First-principles data

1. CsSb2S4 in P-1, (10-1) surface: r²SCAN+rVV10 E_surf 0.23 J/m^2
2. In4 O9 Sc2 in P-3c1, #165: r²SCAN+rVV10 crystal density 6.23 g/cc, decomposition energy (negative if stable) 37 meV/atom, crystal binding energy relative to isolated atoms 5.52 eV per atom
3. CaSn(BO3)2 in R-3: r²SCAN with independent particles and HSE06's gap, at 589 nm birefringence Δn at 589 nm for a photon energy below the direct gap 0.075, refractive index n at 589 nm (below the direct band gap) 1.74
4. Ca1 Fe3 O12 Si4 in C2, #5: r²SCAN+U with the gap of HSE06, with independent particles extinction coefficient κ of the film at a wavelength of 248 nm 0.02, film RI at 248 nm 1.89
5. Ca2 O8 V3 in C2/m, #12: r²SCAN G 56 GPa, Young modulus 147 GPa
6. Ga4 N1 Ti6 in C222₁, #20: r²SCAN average volume per atom 14.6 Å3/atom
7. Rh1 Sn2 in I4/mcm, #140: r²SCAN E_form -0.35 eV per atom
8. L21 Co₂VAl: r²SCAN compression modulus 206 GPa
9. Ba2 S3 in I4₁md, #109: r²SCAN+rVV10 magnetization M 0.00 μB per atom
10. Mg1 O6 Sr2 W1 in I4/m, #87: r²SCAN, of the electrons alone, at long wavelengths optical birefringence 0.011, index of refraction 2.013
11. Bi10 Te3 in R-3m, #166: Boltzmann equation in r²SCAN+rVV10 mean ratio of phonon line width to phonon frequency at room temperature (DFT-BTE, r2SCAN) 1.38 %
12. Na4CuO3 in Cc, temperature: 300: r²SCAN 4ph scattering rate Γ_4ph normalised by the total rate for heat-carrying modes at room temperature (BTE with r2SCAN force constants) 26.2 %, mean free path above which phonons carry half of the heat at room temperature (Boltzmann transport, r²SCAN) 1.7 nm
13. BaIn2Ge2 in P-3m1: r²SCAN+rVV10 crystal density 6.06 g/cc, decomposition energy (negative if stable) -1 meV/atom, crystal binding energy relative to isolated atoms 3.57 eV per atom, DOS at EF 0.07 per eV per atom
14. Ga1 Mg1 Pr1 in P-62m, #189: r²SCAN E_form -0.56 eV per atom
15. Mg1 O9 Sr3 Ta2 in P-3m1, #164: r²SCAN+rVV10 G 98 GPa, Young modulus 243 GPa
16. CuTaO3 in R-3c: HSE calculated energy band gap 2.10 eV [lab value: band gap = 2.23 eV (powder, diffuse reflectance)]